DFT results

ordered Ge0.25Si0.75O2 (space group Cmmm, No. 65), (010)-plane biaxial strain: -3% by PBE => cell parameter a 5.868 angstrom, b-axis lattice constant 6.156 angstrom, unit-cell parameter c 5.329 angstrom, calculated density 4.914 g/cc, mean nearest-neighbor separation 1.755 angstrom, min. Ge–1NN distance 1.821 angstrom
ReMoO6 (space group P4/mmm, No. 123), uniaxially strained by +2% along [100] by rev-vdW-DF2 => N(E) within ~0.2 eV of E_F 0.158 states/eV per atom
HgCdSTe (space group P-4m2) by HSE06 => theoretical energy band gap 0.50 eV
rock-salt lanthanum arsenide by PBE => atomic volume 29.7 Å^3/atom [measured: volume = 29.09 Å³/atom (diffraction)]
TiF2Br2 (space group Cmmm) by HSE06 => theoretical energy band gap 1.70 eV
PbTiN2 (space group P4/nmm, No. 129), (100)-plane biaxial strain: -3.6% by r²SCAN => atomic volume 13.9 Å^3/atom
lanthanum yttrium oxide (LaYO3) (space group P3m1, No. 156) by PBE => atomic volume 15.3 Å^3/atom
lead iron tantalate (Pb2FeTaO6) (space group Pmm2, No. 25), under 1.5 GPa pressure by PBE => net spin moment 0.42 μB per atom
ordered NaAl0.5In0.5Si2O6 (space group C2, No. 5), (001)-plane biaxial strain: +2.4% by mBJ => electron effective mass 0.55 m_e
rock-salt SrO (space group Fm-3m), at 20 GPa by PBE+D3 (remark: doubtful) => theoretical energy band gap 3.13 eV [measured: SrO (Fm-3m) at ambient pressure: band gap = 5.8 eV]
MnAl2Te4 (space group Fmm2, No. 42), (001)-plane biaxial strain: -2.4% by r²SCAN => maximum atom-resolved spin moment 4.277 Bohr magnetons
Cu2OSe (space group P-4m2) by PBE => C13 85.38 GPa, C33 204.3 GPa, C44 2.31 GPa